Calculated properties

crystal  space group  system  theory  remark  result  expt.
Hf2Nb2C3  R-3m  neutral C vacancy, C-rich  DFT-r2SCAN  -  ΔE_f 1.9 eV  -
DyAsO4  I41/amd  -  r2SCAN+rVV10  -  atomic volume 13 Å³/atom  volume = 13.10 Å³/atom (diffraction)
pyrochlore Tb2Hf2O7  -  -  DFT-r2SCAN  -  ρ_calc 9.10 g/cm3; E_hull (compound itself excluded from the hull) 20 meV per atom  -
Zr4GaN2  P63/mmc  (10-13) surface  DFT-r2SCAN  -  electron work function 3.8 eV  -
δ-UO3  -  -  DFT-HSE06  -  calculated band gap 3.2 eV  band gap = 2.17 eV (experimental value quoted from Idriss)
Zr3C2Bi (0001)  P63/mmc  -  DFT-r2SCAN  -  γ_surf 0.9 J/m²  -
SmRhBi (101)  Pnma  -  r2SCAN+rVV10  -  electron work function 4.3 eV  -
Sr2FeAl3O8  P21  -  r2SCAN+U  -  bulk modulus K 77 GPa  -
AlSiCN  Pmn21  -  DFT-r2SCAN  -  ρ_calc 3.24 g/cm3; E_hull (compound itself excluded from the hull) 53 meV per atom; energy of cohesion 6.08 eV/atom  -
HfW4O12  I4/mmm  -  r2SCAN+U  -  net magnetization 0.0 μB per atom  -
KAgCO3  Ibca  (011) surface  DFT-r2SCAN  -  γ_surf 0.3 J/m²  -
Cd3PCl3  P-3m1  -  DFT-HSE06  -  calculated smallest valence-to-conduction band separation at the same k-point 3.08 eV  -
zinc-blende AlP  F-43m  -  r2SCAN+rVV10  -  calculated band gap 1.9 eV  band gap = 2.45 eV (300 K, indirect absorption edge)
scheelite CaWO4 (001)  -  -  r2SCAN+U  -  γ_surf 0.6 J/m²  -
Ti5Al11  I-4m2  -  DFT-r2SCAN  -  formation enthalpy -0.5 eV/atom  -
Ba3Al2N4  Pnna  -  DFT-r2SCAN  -  atomic volume 18 Å³/atom  -
Ca5Cu2N4  P4/ncc  -  DFT-r2SCAN  -  atomic volume 18 Å³/atom  -
ordered Mg0.4Cd0.2Zn0.4Se  C2  -  r2SCAN+rVV10  -  formation enthalpy -1.0 eV/atom  -
AlGeTe3  P-31m  -  r2SCAN+rVV10  -  sliding energy barrier 1.72 meV/Å²; sliding barrier ΔE_slide (larger value if there are two inequivalent gaps) 1.72 meV/Å²  -
Ra3Y(BO3)3  R-3  -  DFT-r2SCAN  -  STH level depth 2.05 eV; E_ST(h⁺) 0.835 eV  -
B2 IrAl  Pm-3m  species: O2  DFT-r2SCAN  -  −ΔE_rxn for O2 uptake 8.26 eV per molecule; first-step gravimetric O2 capacity 10.9 %  -
La12Bi3PaO28  C2/m  -  r2SCANh  -  atomic volume 16 Å³/atom  -
Ti2Mn3Ge  R-3m  -  DFT-r2SCAN  -  bulk modulus K 95 GPa  -
Zr5Ge3 (0001)  P63/mcm  -  RPBE  -  DFT-RPBE adsorption energy E_ads of H -1.36 eV  -
Hf2Zr2N3 (10-17)  R-3m  -  RPBE  on (10−17), next to Hf  RPBE activation energy for N2* dissociation 0.40 eV; final-state energy E_FS for N2 dissociation (adjacent fragments, RPBE) -5.23 eV  -
Ba3Fe3Ge2NbO14  P321  -  r2SCAN+U  -  calculated smallest valence-to-conduction band separation at the same k-point 3.11 eV; calculated E_g^SOC 2.92 eV  -
SrCa3Si4  Pmm2  -  DFT-r2SCAN  -  net magnetization 0.0 μB per atom  -
Ca2ZnAsN  P21/m  C on N's site  the study of a defect (r2SCAN+rVV10, along one configuration coordinate)  -  total Huang-Rhys (HR) factor of the defect centre 6.9; room-temperature linewidth of the acceptor emission band 0.308 eV  -
Cu4Al7SbO16  P2/m  -  r2SCAN+U  the magnetic order is undecided  net magnetization 0.1 μB per atom  -
Rb3V5O14  P31m  neutral oxygen vacancy (Vac_O), oxygen chemical potential at its upper limit  DFT-r2SCAN  -  ΔE_f 2.7 eV  -
Bi17Sc6InO36  P1  -  r2SCANh  -  formation enthalpy -1.9 eV/atom  -
ordered ZnSe0.75S0.25  R3m  -  DFT-HSE06  -  calculated smallest valence-to-conduction band separation at the same k-point 2.40 eV; calculated E_g^SOC 2.26 eV; ρ_calc 4.93 g/cm3; E_hull (compound itself excluded from the hull) 10 meV per atom  -